Benchmark for alpha-Np

### Volume
| source | value | notes |
|---|---|---|
| HSE06 hybrid DFT | 18.17 Å³/atom | calculated |
| DFT (PBEsol) | 17.63 Å³/atom | calculated |
| PET-OMat-S (machine-learned potential) | 18.46 Å³/atom | calculated |
| BEEF-vdW | 18.6 Å³/atom | calculated |
| CHGNet 0.3.0 (machine-learned potential) | 18.45 Å³/atom | calculated |
| r2SCAN meta-GGA | 18.17 Å³/atom | calculated |
| LDA+SOC | 17.5 Å³/atom | calculated |
| experiment | 19.22 Å³/atom | diffraction |

### Resistivity at 300 K
| source | value | notes |
|---|---|---|
| PBEsol + SOC | 98 μΩ cm | calculated |
| r2SCAN meta-GGA | 81 μΩ cm | calculated |
| experiment | 122 μΩ cm | orthorhombic, 298 K |
| experiment | 121.9 μΩ cm | 295 K, 99 wt% purity, possible slight surface oxidation |
| experiment | 118 μΩ cm | 293 K |
| experiment | 116.4 μΩ cm | α, 310 K, potentiometric |